First-principles data

CaZnSi in P63/mmc, no spin by DFT (r2SCAN) -> mean atomic volume 21 Å3/atom
K3P in P-3c1 by DFT (r2SCAN) -> mean atomic volume 35 Å3/atom
Ce5Ir13 in R-3m by DFT (PBE) -> mean atomic volume 18 Å3/atom
ZrIr4Be in P4/mmm by DFT (r2SCAN) -> mean atomic volume 14 Å3/atom
Mn2NiBe in Pmma, NSP calculation by r2SCAN+rVV10 -> mean atomic volume 10 Å3/atom
KNbBr6 in F-43m by DFT (r2SCAN) -> mean atomic volume 36 Å3/atom
BaPtTe in P63mc by DFT (PBE) -> mean atomic volume 32 Å3/atom
Tl2BiSbTe4 in R-3m by rev-vdW-DF2 -> mean atomic volume 35 Å3/atom
CoFeO(AsO4) in C2/c by DFT (r2SCAN) -> mean atomic volume 12 Å3/atom
LiZn2BO4 in Pc by DFT (PBEsol) -> mean atomic volume 9 Å3/atom
Ce3SiCl3 in Pm-3m by DFT (r2SCAN) -> mean atomic volume 29 Å3/atom
VCo3Be2 in P-3m1 by DFT (PBEsol) -> mean atomic volume 9 Å3/atom
SrLaMn2O6 in Fm-3m by DFT (r2SCAN) -> mean atomic volume 11 Å3/atom
Y2RuGa6 in Fm-3m by DFT (PBE) -> mean atomic volume 19 Å3/atom
CsRbPa2S6 in P4/mmm by r2SCAN+rVV10 -> mean atomic volume 29 Å3/atom
PbCu2Sc2O5 in C2/m by r2SCAN+rVV10 -> mean atomic volume 15 Å3/atom
SmCd3 in P63/mmc by DFT (r2SCAN) -> mean atomic volume 24 Å3/atom
YB in R-3m by DFT (PBE) -> mean atomic volume 17 Å3/atom
KNpTe2 in R-3m by DFT (PBE) -> mean atomic volume 37 Å3/atom
Li2CoCl4 in Cmmm by r2SCAN+rVV10 -> mean atomic volume 18 Å3/atom
FePtGe2 in C2/m by DFT (r2SCAN) -> mean atomic volume 15 Å3/atom
YBCS in Immm by DFT (r2SCAN) -> mean atomic volume 14 Å3/atom
NaPO3 in C2 by hybrid DFT (HSE06) -> mean atomic volume 13 Å3/atom; vs measured: NaPO3 (P21/c): volume 13.00 Å³/atom (diffraction)
MnFeF4 in P2/m by r2SCAN+U -> mean atomic volume 13 Å3/atom